Simulation summary

Task: estimate the PET-OMat-S (machine-learned potential) result for CsHgBr3 (space group Amm2) (at 0.5 GPa).
Answer: volume per atom 35.9 Å^3/atom
In the lab, CsHgBr3 (P32) at ambient pressure shows a volume of 37.04 Å³/atom (296 K, diffraction).

Q: What does r2SCAN+rVV10 give for InBN2 (space group Cmm2)?
A: The volume per atom is 13.8 Å^3/atom.

Task: estimate the r2SCAN result for monoclinic NaOH (space group P21/m) (-1.5% uniaxial strain along [010]).
Answer: volume per atom 10.3 Å^3/atom
When unstrained NaOH (P21/m) is measured, the volume is 10.98 Å³/atom (diffraction).

Q: What does PBEsol give for BaCaTiO4 (space group I4mm) (+0.8% biaxial strain in the (100) plane)?
A: The volume per atom is 14.0 Å^3/atom.

Task: estimate the PBE result for Y2PdNi2 (space group P4/mbm).
Answer: volume per atom 18.6 Å^3/atom

Task: estimate the MACE-MPA-0 (machine-learned potential) result for Co2PtSi6 (space group P-3m1).
Answer: volume per atom 14.1 Å^3/atom

Q: What does LDA give for BaTiO3 (space group Amm2) (+2% biaxial strain in the (001) plane)?
A: The volume per atom is 12.8 Å^3/atom.
In experiments on unstrained BaTiO3 (Amm2), the volume is 12.87 Å³/atom (diffraction).

Q: What does MACE-MPA-0 (machine-learned potential) give for RuFeS4 (space group P2/m)?
A: The volume per atom is 14.7 Å^3/atom.